Computed values

Compound; Space group; System; Method; Remark; Result; expt.
Ca2PdAu3In2; P3m1; -; MACE-MPA-0 (machine-learned potential); -; ΔH_f -0.64 eV/atom; -
potassium tetrachloroaurate(III); P21/c; +2.4% [010] uniaxial strain; r²SCAN; -; calculated minimum direct energy gap 1.667 eV; -
Mg2Ni; Fm-3m; -; rVV10; -; volume per atom 19.3 Å³ per atom; Mg2Ni (P6222): volume = 17.25 Å³/atom (diffraction)
Mn3S2Te; P63mc; same cell size and shape as Mg3S2Te; HSE06; -; highest spin moment of any atom 4.567 μB; -
Tl2Ni3Se4; Fmmm; strained +3.6% in shear between [010] and [100]; BEEF-vdW; -; "strain-induced change in total energy 1.097 meV per atom; shear stress 0.423 GPa"; -
KFeSe2; C2/c; +1.5% biaxial strain parallel to (001), zero out-of-plane strain; AM05; -; calculated minimum direct energy gap 0.666 eV; -
Ge2Sb2Se5; Cm; +1.5% axial strain along [100] at fixed cross-section; HSE06; doubtful: the cells may differ in a second way, such as a distortion that only some of them made, so their differences needn't come from the stated change; calculated bandgap energy 0.30 eV; -
Sc2O; P-3m1; -; SCAN+rVV10; -; ΔH_f -2.17 eV/atom; -
HfVNb2N2; Amm2; -; r²SCAN; -; volume per atom 13.3 Å³ per atom; -
AlSe2; P-1; same cell size and shape as AlS2; rev-vdW-DF2; -; calculated minimum direct energy gap 1.216 eV; -
Ti3Pd5; P4/mmm; -; MS2; -; electronic density of states near the Fermi level (within about 0.2 eV) 0.606 states/eV per atom; -
InAl5As5Sb; Cm; -; r²SCAN; -; calculated bandgap energy 1.37 eV; -
La2GeCl2; R-3m; -; B3PW91; -; calculated bandgap energy 1.25 eV; -
Sr2CaGa2As4; C2/m; -3.6% biaxial strain parallel to (001), zero out-of-plane strain; HSE06; -; calculated bandgap energy 0.48 eV; -
Fe3Ni2; P4/mmm; -; SevenNet-0 (machine-learned potential); -; ΔH_f -0.03 eV/atom; -
ψ-Au3In2; -; under biaxial strain of +0.8% in the (10-10) plane; HSE06; -; volume per atom 21.2 Å³ per atom; -